1. CdCu3S4 (space group P3m1): DFT-LDA elastic stiffness c33 158.0 GPa, elastic stiffness c44 11.55 GPa
2. bcc Fe (space group Im-3m): GGA-PBEsol mean atomic volume 10.9 Å³ per atom; vs experiment: volume = 11.73 Å³/atom (diffraction)
3. MnCoPt₆ (space group P4/mmm): r²SCAN theoretical band gap 0.00 eV
4. BiSe (space group P6₃mc): r2SCAN+D4 (remark: doubtful: it includes the strain energy of another functional's geometry) ΔE (vs. P3̄m1 phase) 359.3 meV/atom
5. Sb₂Se₂Te (space group R3̄m), +3% biaxial (0001) strain at constant perpendicular cell length: PBE+D3 (remark: without LO-TO splitting) highest optical phonon frequency at Γ 175 cm^-1
6. Ti₈C₅ (space group R3̄m), +1% biaxial (112̄0) strain at constant perpendicular cell length: GGA-PBEsol nearest-neighbor distance averaged over all atoms 2.104 Å, shortest C nearest-neighbour distance 2.092 Å, d_max from C to its first coordination shell 2.169 Å
7. β-quartz GeO2 (space group P6222): mBJ (remark: doubtful) orientationally averaged effective hole mass (harmonic average) 4.707 m_e
8. Mg₃Ti₂O₇ (space group Cmc2₁): SevenNet-0 (machine-learned potential) E_form -2.89 eV per atom
9. ordered In₀.₇₅Ga₀.₂₅Te, free-standing 2D crystal, under an in-plane biaxial strain of -3%: HSE (remark: doubtful) IP 5.75 eV
10. GaAlO₃ (space group R3̄), R3̄ ordered phase, 38% dissimilar pairs: GGA-PBEsol E_form -2.55 eV per atom
11. Pb₂HfSnO₆ (space group Amm2): HSE03 (remark: doubtful: it includes the strain energy of another functional's geometry) total energy with respect to the Pmm2-ordered phase -5.389 meV/atom
12. ordered Hg₀.₅Zn₀.₅S (space group P3m1), -1.2% biaxial strain parallel to (0001): DFT-LDA (remark: without LO-TO splitting) highest optical phonon frequency at Γ 350 cm^-1
13. TiSi2C3 (space group P3m1): PET-OMat-S (machine-learned potential) incompressibility 184 GPa
14. In₄NPSb₂ (space group R3m): GGA-PBE D(E) averaged from about 0.2 eV below to about 0.2 eV above E_F 0.191 states/eV per atom
15. Zn₃Sb₂ (space group Pn3̄m): GGA-PBEsol E_form 0.18 eV per atom; vs experiment: Zn3Sb2 (phase not stated): formation enthalpy = -30.5 kJ/mol (298 K)
16. low quartz (SiO₂), +1% biaxial strain parallel to (0001): DFT-LDA (remark: doubtful) orientationally averaged effective hole mass (harmonic average) 3.088 m_e
17. half-Heusler ErNiSb (space group F-43m): SCAN maximum site-projected spin moment 3.054 Bohr magnetons
18. ordered Ga₀.₇₅Al₀.₂₅As (space group Cm), +1% biaxial strain parallel to (001): HSE06@PBE theoretical minimum direct energy gap 1.348 eV; vs experiment: Ga0.75Al0.25As (alloy, F-43m): band gap = 1.81 eV (film, 300 K, direct, reflectivity)
19. Fe₃PtNi₃ (space group R3m), +2.4% biaxial strain parallel to (0001): r²SCAN net spin moment 1.64 μB/atom
20. ordered GeS₀.₂₅Se₀.₇₅ (space group Pm), -2.4% biaxial strain parallel to (001): HSE06@PBE theoretical minimum direct energy gap 1.142 eV
21. EuCoInSn3 (space group Cmmm): PBE+U cell parameter a 4.466 Å, lattice parameter b 32.60 Å, length of lattice vector c 4.363 Å
22. wurtzite InN: r2SCAN+D3(BJ) mean atomic volume 15.4 Å³ per atom; vs experiment: volume = 15.39 Å³/atom (diffraction)
23. Ge₃C (space group P2₁/m): GFN1-xTB (tight binding) D(E) averaged from about 0.2 eV below to about 0.2 eV above E_F 0.266 states/eV per atom
24. TiO₂(B) (space group C2/m), under uniaxial strain of -1% in the [010] direction: GGA-PBEsol (remark: doubtful) orientationally averaged effective hole mass (harmonic average) 3.781 m_e; vs experiment: unstrained TiO2 (anatase, I41/amd): hole mass = 0.8 m_e
25. sinoite (Si₂N₂O): r²SCAN (remark: without LO-TO splitting) highest optical phonon frequency at Γ 1082 cm^-1
26. TaGe (space group F4̄3m): GGA-PBEsol D(E) averaged from about 0.2 eV below to about 0.2 eV above E_F 0.827 states/eV per atom, ⟨v_F⟩ 3.798 10⁵ m/s, elastic stiffness c11 104.5 GPa, elastic stiffness c12 93.77 GPa, elastic stiffness c44 -15.26 GPa
27. Zr3TiO8 (space group Amm2), -1.5% uniaxial strain along [100]: SevenNet-l3i5 (machine-learned potential) E_strain 0.962 meV/atom, axial stress under uniaxial loading (tensile positive) -1.806 GPa
28. Hg2SSe (space group P3m1): PET-OMat-S (machine-learned potential) incompressibility 44 GPa
29. AuCuO₂ (space group R3̄m): GGA-PBEsol D(E) averaged from about 0.2 eV below to about 0.2 eV above E_F 0.464 states/eV per atom, ⟨v_F⟩ 3.416 10⁵ m/s
30. MgCoO2 (space group P4/mmm): rigid-ion Morse (force field) mean atomic volume 10.7 Å³ per atom
31. Co (space group Fm3̄m), +0.5% biaxial strain parallel to (110): GGA-PBE mean atomic volume 10.9 Å³ per atom; vs experiment: unstrained Co (Fm-3m): volume = 11.13 Å³/atom (291 K, diffraction)
32. ScNb₂VB₄ (space group P1), P1 ordered phase, 59% dissimilar pairs: r2SCAN+rVV10 mean atomic volume 11.1 Å³ per atom